Computed values

With OFR2, we obtain for RuTiK2F6 in Fm-3m (remark: doubtful) a net magnetization of 0.20 Bohr magnetons per atom.

With BLYP, we obtain for MoAu5 in Cmmm (remark: not the ground state) a net magnetization of 0.35 Bohr magnetons per atom.

With PBEsol+SOC, we obtain for Ir3Fe in R-3m a net magnetization of 0.74 Bohr magnetons per atom.

With GGA-PBEsol, we obtain for gadolinium indate (GdInO3) in R-3c a net magnetization of 1.40 Bohr magnetons per atom.

Calculations on UCdNAs in R-3m with HISS yield a net magnetization of 0.27 Bohr magnetons per atom.

With vdW-DF-cx, we obtain for ZnIrBa2O6 in Fm-3m (under biaxial strain of -2% in the (001) plane) (remark: not the ground state) a net magnetization of 0.25 Bohr magnetons per atom.

With mBJ, we obtain for MnMgC2O6 in R-3 a net magnetization of 0.50 Bohr magnetons per atom.

With vdW-DF-cx, we obtain for Ti3Rh2Pd in P4/mmm a net magnetization of 0.11 Bohr magnetons per atom.

Calculations on Co2FeSn in P4/mmm with HSE06 hybrid DFT yield a net magnetization of 1.52 Bohr magnetons per atom. As measured, Co2FeSn (Fm-3m) has a saturation moment per atom of 1.295 μB (film, 5 K, magnetometry).

With SCAN, we obtain for θ-MnN in I4/mmm (+2.4% biaxial strain in the (001) plane, other dimensions held) a net magnetization of 0.00 Bohr magnetons per atom.

Calculations on AgMoFr2I6 in Fm-3m with PBEsol+U yield a net magnetization of 0.30 Bohr magnetons per atom.

Calculations on Fe7Ni in Im-3m with PBEsol+SOC yield a net magnetization of 2.28 Bohr magnetons per atom.

Calculations on Pt2MnTi in I4/mmm with BEEF-vdW yield a net magnetization of 0.86 Bohr magnetons per atom.

Calculations on CoInO4 in P21/c with HISS yield a net magnetization of 0.33 Bohr magnetons per atom.

Calculations on SnMnSr2O6 in I4/m (under biaxial strain of +2.4% in the (001) plane) with r2SCAN+rVV10 yield a net magnetization of 0.30 Bohr magnetons per atom.

Calculations on L12 TiCo3 in Pm-3m (+2.4% biaxial strain in the (110) plane, other dimensions held) with MS-B86bl (remark: doubtful) yield a net magnetization of 0.71 Bohr magnetons per atom.

With DFT-LDA, we obtain for Sr2Li2CoO2S2 in I4/mmm (+0.75% uniaxial strain along [001]) a net magnetization of 0.20 Bohr magnetons per atom.

With GGA-PBEsol, we obtain for CoPt2Cu in C2/m a net magnetization of 0.56 Bohr magnetons per atom.

Calculations on rock-salt chromium(III) nitride in Fm-3m with HSE06 hybrid DFT yield a net magnetization of 1.50 Bohr magnetons per atom.

With HSE06 hybrid DFT, we obtain for BiTiSe2 in P-6m2 a net magnetization of 0.23 Bohr magnetons per atom.

Calculations on ZnVSe2 in P-4m2 (in the VMnSe2 lattice) with HSE06+D3(BJ) yield a net magnetization of 0.00 Bohr magnetons per atom.

Calculations on HfMnN2 in P3m1 (in the ZnHfN2 lattice) with SCAN+rVV10 yield a net magnetization of 1.24 Bohr magnetons per atom.

Calculations on MoK2OBr5 in I4mm with HSE06 hybrid DFT yield a net magnetization of 0.11 Bohr magnetons per atom.

With DFT-LDA, we obtain for Mn3Al2Zr in P4/mmm (remark: doubtful: it relaxed to a cell whose proportions differ from the given one's by over 8%) a net magnetization of 0.71 Bohr magnetons per atom.